ordered Hf0.75Ti0.25O2 (space group P-4m2, tetragonal); LDA (remark: doubtful: it includes the strain energy of another functional's geometry); formation energy: -3.8 eV per atom
hcp magnesium (space group P6_3/mmc, hexagonal), +2% biaxial strain in the (0001) plane; PW91; calculated band gap: 0.0 eV; vs observed: unstrained Mg (P63/mmc): band gap 0 eV (a metal, no gap)
calcium nitride hydride (space group P-3m1, trigonal); LDA; lowest optical phonon at the zone centre (negative if imaginary): 190.2 cm⁻¹
Zr3Ti5Si8 (space group Pmm2), at 2 GPa; PBE; density of states within about 0.4 eV of the Fermi level: 0.581 states/eV per atom